DFT results

ZrSO (Pnma) by r2SCAN+rVV10 → computed smallest direct gap 2.459 eV
monoclinic C₂₆H₁₆Te₂ (P2₁/c, No. 14) by r2SCAN+D3(BJ) → computed smallest direct gap 2.121 eV
Rb2SiH6 (Fm-3m), -2% biaxial strain in the (111) plane by r2SCAN0 → computed smallest direct gap 4.648 eV, energy relative to the unstrained cell 1.687 meV/atom, mean in-plane stress, positive in tension -0.852 GPa
monoclinic Pb₇S₅Se₂ (C2/m, No. 12), +1.5% biaxial strain in the (001) plane by HSE → computed smallest direct gap 0.877 eV, energy relative to the unstrained cell 3.583 meV/atom, mean in-plane stress, positive in tension 1.377 GPa
monoclinic Bi₂NbRbSe₆ (C2/m, No. 12) by GGA-PBEsol (remark: doubtful: the gap is so narrow that the bands may be crossed or inverted) → computed smallest direct gap 0.083 eV
trigonal AsIn₄NP₂ (P3m1, No. 156) by SCAN0 → computed smallest direct gap 0.762 eV
R-niobia (C2/m, No. 12), -2% biaxial strain in the (010) plane by TASK → computed smallest direct gap 3.816 eV; vs experiment: unstrained Nb2O5 (orthorhombic, Pbam): band gap 3.5 eV
trigonal LaNbO₆Zr (P-31c, No. 163), on the lattice of LaTiNbO6 by HSE → computed smallest direct gap 5.553 eV, hole mass (harmonic mean over directions) 0.888 m_e, shear modulus (Hill average) 57.13 GPa, Young's modulus (Hill average) 155.7 GPa, elastic constant C11 326.0 GPa, elastic constant C12 203.1 GPa
C5FeSe5 (C2/c) by HISS → computed smallest direct gap 2.648 eV
Sr3MoO6 (C2/m), at 20 GPa by GW (G0W0 from r2SCAN) → computed smallest direct gap 4.436 eV, median energy of the optical transitions 10.13 eV
YSbO4 (I41/amd) by mBJ → computed smallest direct gap 4.449 eV
tetragonal carbon disulphide (P4₂/mnm, No. 136), at 2 GPa by HISS → computed smallest direct gap 3.692 eV
Mg3Cd2BeSe6 (P3m1) by PBEsol0 → computed smallest direct gap 2.859 eV
triclinic Ge₅O₁₆Si₃ (P1, No. 1) by HSE → computed smallest direct gap 6.083 eV, hole mass (harmonic mean over directions) 3.499 m_e
trigonal BiBr₆CdCs (P-31c, No. 163) by r²SCAN → computed smallest direct gap 4.042 eV
dolomite-type MgCdC2O6 (R-3) by mBJ → computed smallest direct gap 7.075 eV
cubic xenon (Fm-3m, No. 225) by LDA → computed smallest direct gap 5.852 eV; vs experiment: Xe (solid, Fm-3m): band gap 9.28 eV (exciton absorption spectrum)
trigonal CrSe₄Te₂W₂ (P3m1, No. 156), at 4 GPa by HSE → computed smallest direct gap 1.299 eV
triclinic Au₂BaO₈Sr (P1, No. 1) by MN15 → computed smallest direct gap 3.991 eV
monoclinic calcium sulphite (P2₁/c, No. 14) by GGA-PBEsol → computed smallest direct gap 4.867 eV
tetragonal AgLiO₄W (I-4, No. 82), on the lattice of NaLiWO4 by PBE0 → computed smallest direct gap 5.767 eV
MgAl2SnO6 (P-3m1), at 1.5 GPa by r2SCANh → computed smallest direct gap 1.560 eV, median energy of the optical transitions 12.17 eV
GaIn4AsSb4 (Cm) by HSE → computed smallest direct gap 0.258 eV
AgGaTe2 (I-42d), +0.5% biaxial strain in the (001) plane by r2SCAN0 → computed smallest direct gap 2.001 eV; vs experiment: unstrained AgGaTe2 (I-42d): band gap 1.15 eV
rhombohedral As₄Ga₄HgSe (R3m, No. 160) by SCAN → computed smallest direct gap 0.237 eV
tetragonal BaCa₃S₄ (P4/mmm, No. 123), on the lattice of BaSr3S4 by RS-DDH → computed smallest direct gap 3.763 eV
monoclinic P₂Sc₄Se₃ (C2/m, No. 12) by PBE0 → computed smallest direct gap 2.123 eV
cubic CdF₆MgRb₂ (Fm-3m, No. 225), +2% biaxial strain in the (001) plane by GGA-PBEsol → computed smallest direct gap 4.884 eV
trigonal Bi₂KPb₂Rb (P3m1, No. 156) by HSE → computed smallest direct gap 0.541 eV, hole mass (harmonic mean over directions) 0.239 m_e
SnGe2SiSe8 (P-4), +0.5% biaxial strain in the (100) plane by GGA-PBEsol → computed smallest direct gap 1.429 eV
monoclinic CaCl₂O₆ (C2/c, No. 15) by GGA-PBEsol → computed smallest direct gap 4.760 eV
orthorhombic Cd₃STe₂ (Imm2, No. 44) by N12-SX → computed smallest direct gap 1.423 eV